{"formula": "Ta3Au", "sg": "Pm-3n", "case": "constrained to the Zr3Au lattice", "xc": "vdW-DF-C09", "density of states within about 0.2 eV of the Fermi energy [states/eV per atom]": 1.582}
{"formula": "rock salt HfC", "measured": "shear modulus 193 GPa (polycrystal, 298 K, C/Hf 0.967, adjusted to zero porosity), Young's modulus 424.4 GPa (ceramic, 298 K, sample density 11.94 g/cm3), C11 500 GPa (B1 NaCl, 298 K), C12 114 GPa (B1 NaCl, 298 K), C44 180 GPa (B1 NaCl, 298 K)", "xc": "GGA-PBEsol", "density of states within about 0.2 eV of the Fermi energy [states/eV per atom]": 0.144, "shear modulus (VRH average) [GPa]": 191.4, "Young's modulus (Voigt–Reuss–Hill average) [GPa]": 459.4, "c11 [GPa]": 553.0, "c12 [GPa]": 106.7, "c44 [GPa]": 172.7}
{"formula": "L12 YIn3", "case": "at p = 2 GPa", "xc": "DFT-LDA", "density of states within about 0.2 eV of the Fermi energy [states/eV per atom]": 0.431}
{"formula": "Ta2Si", "sg": "P-3m1", "xc": "DFT-LDA", "density of states within about 0.2 eV of the Fermi energy [states/eV per atom]": 0.430, "average Fermi velocity [10⁵ m/s]": 4.807}
{"formula": "CsCl-type RuTi", "xc": "GGA-PBE", "density of states within about 0.2 eV of the Fermi energy [states/eV per atom]": 0.256, "average Fermi velocity [10⁵ m/s]": 7.064, "shear modulus (VRH average) [GPa]": 108.6, "Young's modulus (Voigt–Reuss–Hill average) [GPa]": 278.8, "c11 [GPa]": 416.3, "c12 [GPa]": 114.1}
{"formula": "Pt2Ga3", "sg": "P-3m1", "xc": "GGA-PBE", "density of states within about 0.2 eV of the Fermi energy [states/eV per atom]": 0.235}
{"formula": "Ti2CGe MAX phase", "sg": "P63/mmc", "xc": "GGA-PBEsol", "density of states within about 0.2 eV of the Fermi energy [states/eV per atom]": 0.396}
{"formula": "WPdSi", "sg": "F-43m", "xc": "GGA-PBEsol", "density of states within about 0.2 eV of the Fermi energy [states/eV per atom]": 1.669, "average Fermi velocity [10⁵ m/s]": 2.339}
{"formula": "SrCd", "sg": "Pm-3m", "xc": "r2SCAN meta-GGA", "density of states within about 0.2 eV of the Fermi energy [states/eV per atom]": 0.686, "average Fermi velocity [10⁵ m/s]": 6.313}
{"formula": "rock-salt ScSb", "sg": "Fm-3m", "case": "-0.5% biaxial strain in the (110) plane", "xc": "GGA-PBEsol", "density of states within about 0.2 eV of the Fermi energy [states/eV per atom]": 0.183, "average Fermi velocity [10⁵ m/s]": 6.946, "Drude ħω_p (rms average over x, y and z) [eV]": 3.038, "ρ0λ averaged over transport directions [10⁻¹⁶ Ω m²]": 37.59, "strain energy [meV atom⁻¹]": 0.497, "mean in-plane stress (negative in compression) [GPa]": -0.667}
{"formula": "Au2Bi", "sg": "Fd-3m", "case": "at p = 2 GPa", "xc": "DFT-LDA", "density of states within about 0.2 eV of the Fermi energy [states/eV per atom]": 0.223}
{"formula": "ScSe", "sg": "Fm-3m", "case": "constrained to the LaSe lattice", "xc": "r2SCAN meta-GGA", "density of states within about 0.2 eV of the Fermi energy [states/eV per atom]": 1.094, "average Fermi velocity [10⁵ m/s]": 4.037, "Drude ħω_p (rms average over x, y and z) [eV]": 4.244, "ρ0λ averaged over transport directions [10⁻¹⁶ Ω m²]": 11.92}
{"formula": "TiNbC2", "sg": "P-3m1", "xc": "GGA-PBEsol", "density of states within about 0.2 eV of the Fermi energy [states/eV per atom]": 0.364, "average Fermi velocity [10⁵ m/s]": 4.775, "shear modulus (VRH average) [GPa]": 160.1, "Young's modulus (Voigt–Reuss–Hill average) [GPa]": 399.8, "c11 [GPa]": 472.0, "c12 [GPa]": 142.7}
{"formula": "NiCu2Al", "sg": "F-43m", "xc": "GGA-PBEsol", "density of states within about 0.2 eV of the Fermi energy [states/eV per atom]": 0.394, "average Fermi velocity [10⁵ m/s]": 8.223, "shear modulus (VRH average) [GPa]": 41.65, "Young's modulus (Voigt–Reuss–Hill average) [GPa]": 115.6, "c11 [GPa]": 175.7, "c12 [GPa]": 170.8}
{"formula": "Pt3Ir", "sg": "P-6m2", "xc": "r2SCAN meta-GGA", "density of states within about 0.2 eV of the Fermi energy [states/eV per atom]": 1.712, "average Fermi velocity [10⁵ m/s]": 3.170, "Drude ħω_p (rms average over x, y and z) [eV]": 6.774, "Drude plasma frequency for light polarized in the basal plane [eV]": 7.098, "free-carrier plasma energy in the c direction [eV]": 6.076, "ρ0λ averaged over transport directions [10⁻¹⁶ Ω m²]": 4.962}
{"formula": "ordered GaP0.5Sb0.5", "sg": "R-3m", "xc": "DFT-LDA", "density of states within about 0.2 eV of the Fermi energy [states/eV per atom]": 0.419, "average Fermi velocity [10⁵ m/s]": 9.612}
{"formula": "Hf3MoN4", "sg": "P-6m2", "case": "constrained to the Nb3MoN4 lattice", "xc": "GGA-PBEsol", "density of states within about 0.2 eV of the Fermi energy [states/eV per atom]": 0.496}
{"formula": "cubic Nb3Sn", "xc": "GGA-PBEsol", "density of states within about 0.2 eV of the Fermi energy [states/eV per atom]": 1.423}
{"formula": "Ti", "sg": "P6/mmm", "case": "at 8 GPa", "measured": "Ti (P63/mmc) at ambient pressure: plasma energy 2.52 eV (Drude fit by eye to infrared optical constants)", "xc": "GGA-PBEsol", "density of states within about 0.2 eV of the Fermi energy [states/eV per atom]": 0.930, "average Fermi velocity [10⁵ m/s]": 2.493, "Drude ħω_p (rms average over x, y and z) [eV]": 3.682, "Drude plasma frequency for light polarized in the basal plane [eV]": 3.668, "free-carrier plasma energy in the c direction [eV]": 3.711, "ρ0λ averaged over transport directions [10⁻¹⁶ Ω m²]": 11.79}
{"formula": "Lu", "sg": "P63/mmc", "measured": "shear modulus 27 GPa (polycrystal, 298 K), Young's modulus 68.4 GPa (hcp, 300 K), C11 86.23 GPa (single crystal, ultrasonic), C12 32 GPa (single crystal, ultrasonic)", "xc": "GGA-PBEsol", "density of states within about 0.2 eV of the Fermi energy [states/eV per atom]": 1.638, "average Fermi velocity [10⁵ m/s]": 3.048, "shear modulus (VRH average) [GPa]": 35.40, "Young's modulus (Voigt–Reuss–Hill average) [GPa]": 86.02, "c11 [GPa]": 99.35, "c12 [GPa]": 30.09}
{"formula": "TaWGe4", "sg": "P4/mmm", "xc": "GGA-PBEsol", "density of states within about 0.2 eV of the Fermi energy [states/eV per atom]": 0.288, "Drude ħω_p (rms average over x, y and z) [eV]": 4.062, "Drude plasma frequency for light polarized in the basal plane [eV]": 4.573, "free-carrier plasma energy in the c direction [eV]": 2.771, "ρ0λ averaged over transport directions [10⁻¹⁶ Ω m²]": 19.18, "resistivity–mean free path product in the basal plane [10⁻¹⁶ Ω m²]": 15.24}
{"formula": "Li2CuSn", "sg": "F-43m", "xc": "DFT-LDA", "density of states within about 0.2 eV of the Fermi energy [states/eV per atom]": 0.245, "average Fermi velocity [10⁵ m/s]": 10.29}
{"formula": "Al", "sg": "Fm-3m", "measured": "plasma energy 14.98 eV, product of resistivity and mean free path 7.6 10⁻¹⁶ Ω m² (single crystal, by Fuchs' model, residual resistivity against thickness)", "xc": "RPBE", "density of states within about 0.2 eV of the Fermi energy [states/eV per atom]": 0.413, "average Fermi velocity [10⁵ m/s]": 14.38, "Drude ħω_p (rms average over x, y and z) [eV]": 12.48, "ρ0λ averaged over transport directions [10⁻¹⁶ Ω m²]": 5.008}
{"formula": "TiCuAl2", "sg": "P-6m2", "xc": "WC", "density of states within about 0.2 eV of the Fermi energy [states/eV per atom]": 0.448, "average Fermi velocity [10⁵ m/s]": 3.962}
{"formula": "TiMoN", "sg": "I41md", "xc": "r2SCAN meta-GGA", "density of states within about 0.2 eV of the Fermi energy [states/eV per atom]": 0.678, "shear modulus (VRH average) [GPa]": 103.4, "Young's modulus (Voigt–Reuss–Hill average) [GPa]": 270.1, "c11 [GPa]": 434.2, "c12 [GPa]": 211.9, "c13 [GPa]": 152.7}
{"formula": "Cu", "sg": "Fm-3m", "case": "biaxially strained by +2.25% in the (001) plane, cell otherwise fixed", "measured": "unstrained Cu (Fm-3m): plasma energy 9.3 eV (bulk), plasma energy 8.76 eV (Drude fit to optical data), plasma energy 9.3 eV (optical constants)", "xc": "r2SCAN meta-GGA", "density of states within about 0.2 eV of the Fermi energy [states/eV per atom]": 0.292, "average Fermi velocity [10⁵ m/s]": 11.29, "Drude ħω_p (rms average over x, y and z) [eV]": 9.097, "Drude plasma frequency for light polarized in the basal plane [eV]": 9.107, "free-carrier plasma energy in the c direction [eV]": 9.077, "ρ0λ averaged over transport directions [10⁻¹⁶ Ω m²]": 6.773}
{"formula": "B2 YAg", "measured": "C11 102.4 GPa (300 K, experiment quoted from Morris et al. 2004), C12 54 GPa (300 K, experiment quoted from Morris et al. 2004)", "xc": "GGA-PBEsol", "density of states within about 0.2 eV of the Fermi energy [states/eV per atom]": 0.650, "average Fermi velocity [10⁵ m/s]": 5.443, "shear modulus (VRH average) [GPa]": 32.57, "Young's modulus (Voigt–Reuss–Hill average) [GPa]": 85.35, "c11 [GPa]": 108.9, "c12 [GPa]": 58.08}
{"formula": "Hf2CSn MAX phase", "sg": "P63/mmc", "xc": "r2SCAN meta-GGA", "density of states within about 0.2 eV of the Fermi energy [states/eV per atom]": 0.350}
{"formula": "Sc2Si", "sg": "P63/mmc", "case": "constrained to the Sc2Al lattice", "xc": "vdW-DF-cx", "density of states within about 0.2 eV of the Fermi energy [states/eV per atom]": 1.389}
{"formula": "AlPN2", "sg": "P-4m2", "xc": "PBE+D3(BJ)", "density of states within about 0.2 eV of the Fermi energy [states/eV per atom]": 0.213}
{"formula": "IrO2", "sg": "P42/mnm", "xc": "GGA-PBEsol", "density of states within about 0.2 eV of the Fermi energy [states/eV per atom]": 0.477, "shear modulus (VRH average) [GPa]": 102.6, "Young's modulus (Voigt–Reuss–Hill average) [GPa]": 276.4, "c11 [GPa]": 332.5, "c12 [GPa]": 281.8, "c13 [GPa]": 220.4}
{"formula": "HfTaCN", "sg": "P3m1", "xc": "GGA-PBEsol", "density of states within about 0.2 eV of the Fermi energy [states/eV per atom]": 0.198, "average Fermi velocity [10⁵ m/s]": 5.041, "Drude ħω_p (rms average over x, y and z) [eV]": 3.890, "Drude plasma frequency for light polarized in the basal plane [eV]": 3.176, "free-carrier plasma energy in the c direction [eV]": 5.023, "ρ0λ averaged over transport directions [10⁻¹⁶ Ω m²]": 19.33}